Computed values

Crystal; Space group; System; Functional; Remark; Result; experiment
Ge7Sb; R3m, #160; -; RPA@r2SCAN; -; formation energy 0.39 eV/atom; -
β-Si3N4; P63/m; +1.12% shear strain between [0001] and [1-100]; MACE-MPA-0 (machine-learned potential); -; "energy relative to the unstrained cell 0.458 meV/atom; shear stress 1.236 GPa"; -
O2Si; I-42d, #122; [110] axis strained uniaxially by +3%; hybrid DFT (HSE06); -; volume 15.9 Å³/atom; unstrained O2Si (P3121): volume = 12.58 Å³/atom (diffraction)
Cl6Pb2RbTl; R3, #146; -; r2SCANh; -; computed band gap 3.93 eV; -
Ge3Pt2Zr; Pm, #6; -; HSE03; -; computed band gap 0.00 eV; -
Pt2Se4Te2Ti; P-3m1, #164; -; DFT (LDA); doubtful: it includes the strain energy of another functional's geometry; formation energy -0.60 eV/atom; -
AlAs5GaIn3; R3m, #160; -; vdW-DF3-opt2; -; formation energy -0.25 eV/atom; -
Fe4MnSc; F-43m, #216; -; hybrid DFT (HSE06); -; volume 15.2 Å³/atom; -